Computed values

| crystal | symmetry | system | functional | remark | result | measured |
|---|---|---|---|---|---|---|
| rutile vanadium dioxide | P4₂/mnm, No. 136 | - | GGA-PBE | - | density of states within about 0.2 eV of the Fermi level 0.509 states/eV per atom; spin polarisation near the Fermi level 96.34 %; shear modulus (Hill average) 117.4 GPa; Young's modulus (Hill average) 300.2 GPa; elastic constant C11 301.7 GPa; elastic constant C12 206.9 GPa | - |
| MoFeNi₂P₂ | Amm2, No. 38 | -2% biaxial strain in the (001) plane | GGA-PBEsol | - | lattice constant a 7.093 Å; lattice constant b 9.712 Å; lattice constant c 5.835 Å; density 8.207 g/cm³; mean distance to the nearest neighbour 2.232 Å; shortest distance from Fe to its first shell of neighbours 2.277 Å | - |
| TaMoNi₆ | P6̄m2, No. 187 | at 2.5 GPa | PBEsol+SOC | - | density of states within about 0.2 eV of the Fermi level 0.679 states/eV per atom | - |
| wurtzite copper hydride | - | - | GGA-PBE | - | shear modulus (Hill average) 34.69 GPa; Young's modulus (Hill average) 94.45 GPa; elastic constant C11 152.7 GPa; elastic constant C12 87.25 GPa; elastic constant C13 93.16 GPa | - |
| Pb₂MgMoO₆ | I4/m, No. 87 | - | HSE06@PBE | - | computed smallest direct gap 3.649 eV | - |
| tetragonal barium peroxide | - | - | PBE+D3 | - | lowest optical phonon at the zone centre (negative if imaginary) 149.0 cm⁻¹ | - |
| PbGe₂SiSe₅ | Cm, No. 8 | - | GLLB-SC | doubtful | hole mass (harmonic mean over directions) 0.416 m_e | - |
| zirconium carbide (ZrC) | R3m, No. 160 | - | GGA-PBE | doubtful: it includes the strain energy of another functional's geometry | energy relative to the P63mc (form 1) structure 16.90 meV/atom | - |
| SiSn | P6₃mc, No. 186 | - | WC | - | volume 26.9 Å³/atom | - |
| Fe₈Co₇Ni | P4/mmm, No. 123 | -3% biaxial strain in the (001) plane | r2SCAN+rVV10 | - | computed band gap 0.00 eV | - |
| Fe₂Ir₃PdNi₂ | Pmm2, No. 25 | - | PET-OMat-S (machine-learned potential) | not the ground state | volume 13.1 Å³/atom | - |
| willemite-II silicon nitride | I4̄3d, No. 220 | +1% biaxial strain in the (111) plane | GGA-PBE | doubtful | mean electron effective mass 0.70 m_e | Si3N4 (amorphous): electron mass 0.5 m_e (film, approximate value) |
| CdS | P63mc | at 0.5 GPa | GGA-PBE | doubtful | static dielectric constant 10.1 | CdS (wurtzite, P63mc) at ambient pressure: static permittivity 10 (300 K) |
| KNaSn₇ | P3m1, No. 156 | - | GGA-PBEsol | doubtful | density of states within about 0.2 eV of the Fermi level 0.333 states/eV per atom | - |
| HfSi₃C₂Ge₂ | P3m1, No. 156 | - | r2SCAN+rVV10 | - | density of states within about 0.2 eV of the Fermi level 0.256 states/eV per atom | - |
| wurtzite ZnTe | P63mc | -2% uniaxial strain along [0001] | bond-order (force field) | without LO-TO splitting | highest zone-center phonon frequency 244 cm-1 | unstrained ZnTe (F-43m): highest zone-centre phonon 176.8 cm⁻¹ (inelastic neutron scattering at room temperature) |